Simulation summary

crystal	space group	system	lab value	method	remark	theoretical least direct gap [eV]
chalcopyrite copper gallium telluride	-	-	band gap 1.23 eV (chalcopyrite)	r²SCAN0	-	2.29
Rh2O3	R-3c	-	Rh2O3 (III, Pbca): band gap 1.2 eV	PBE0	-	3.50
Cs₂In₂(Te₄O₁₀)(TeO₃)₂	P-1, triclinic	single point on the r2SCAN geometry	-	G₀W₀@r²SCAN	-	5.26
zhangpeishanite (barium fluorochloride)	-	-	-	AM05	-	5.39
lanthanum phosphate (LaPO₄)	P2₁/c, monoclinic	single point on the r2SCAN geometry	band gap 8.7 eV	mBJ	-	4.57
AgAuTe₄	P2/c, monoclinic	-	-	B3LYP	-	1.31
w-aluminum nitride	-	single point on the r2SCAN geometry	band gap 6.3 eV (hexagonal)	r²SCAN0	-	6.74
CdI2-type magnesium iodide	-	-	-	r²SCANh	-	5.10
dioptase (CuSiO₃·H₂O)	-	-	band gap 3.8 eV (rhombohedral dioptase, hexahydrate, powder, 300 K, UV-VIS reflectance)	PBE0	-	5.13
Zn₂MoO₄(TeO₃)	P2₁, monoclinic	single point on the r2SCAN geometry	-	B3LYP	-	5.15
Sm₂Ti₂O₅S₂	I4/mmm, tetragonal	-	band gap 2.13 eV	BEEF-vdW	4f levels left out	0.92
Ba2ZnWO6	Fm-3m	-	-	revTPSS	-	3.19